crystal  symmetry  system  functional  remark  result  measured
orthorhombic Pd2Ru3Ge2Si3  Cmmm  -  WC  -  density of states N(E) averaged over approximately EF ± 0.2 eV 0.324 states/eV per atom  -
orthorhombic Ge3N2O3  Cmc21  -  MACE-MPA-0 (machine-learned potential)  -  formation energy -0.89 eV/atom  -
trigonal barium strontium hafnium oxide (BaSr2Hf3O9)  P-3m1  -  PBEsol  without LO-TO splitting  maximum zone-center phonon frequency (no LO-TO splitting) 826 cm⁻¹  -
cubic intermetallic ThPtSn  F-43m  -  AM05  -  formation energy -1.05 eV/atom  -
cubic RuSrO3  -  -  LDA  doubtful  magnetization M 0.24 μB per atom  RuSrO3 (orthorhombic perovskite, Pnma): saturation moment per atom 0.28 μB
Sr2HfPbO6  P4/mmm  -  PBE  doubtful  direction-averaged hole mass mh (harmonic mean) 0.583 m₀  -
wurtzite BN  -  -  HSE06  -  calculated minimum vertical band gap 9.894 eV  BN (hexagonal (h-BN), P63/mmc): smallest direct gap 6.4 eV (film, 300 K, photocurrent spectroscopy)
GeBrI  -  atomically thin sheet, +1.5% biaxial strain in its plane  HSE06@PBE  doubtful  electron affinity (EA) 3.83 eV  -
cubic intermetallic KGaHg2  F-43m  on the lattice of KIn2Ga  PET-MAD-S 1.6 (machine-learned potential)  -  frequency of the lowest Γ-point optical mode (negative values denote imaginary frequencies) 45.04 cm⁻¹  -
MnPd  P63/mmc  -  PBEsol  not the ground state  density of states N(E) averaged over approximately EF ± 0.2 eV 0.687 states/eV per atom; mean Fermi speed 4.697 10⁵ m/s; electron spin polarization in an energy window around EF -46.20 %; largest atomic spin magnetic moment 3.697 Bohr magnetons  MnPd (P4/mmm): ordered moment 4.4 μB (for Mn, neutron diffraction)
trigonal magnesium mercury zinc selenide (MgHg2Zn3Se6)  P31m  -  LDA  -  formation energy -0.57 eV/atom  -
rhombohedral cobalt nickel silicide (CoNi3Si4)  R3  -1% biaxial strain in the (0001) plane  PBE  -  out-of-plane strain normal to (0001) 0.949 %  -
cubic cesium rubidium zirconium chloride (CsRbZrCl6)  F-43m  -0.8% uniaxial strain along [110]  PET-OMAD-S (machine-learned potential)  -  strain energy per atom 0.089 meV per atom; uniaxial stress (+ tensile, − compressive) -0.131 GPa  -
orthorhombic niobium oxide (Nb2O5)  Pbam  -  r2SCAN  -  energy relative to the I4/mmm phase -72.99 meV per atom  -
MgZnGe2O6  R3  -  PET-OMAD-S (machine-learned potential)  without LO-TO splitting  maximum zone-center phonon frequency (no LO-TO splitting) 678 cm⁻¹  -
rhombohedral sodium indium oxide (NaInO2)  R-3m  -  SevenNet-0 (machine-learned potential)  without LO-TO splitting  maximum zone-center phonon frequency (no LO-TO splitting) 501 cm⁻¹  -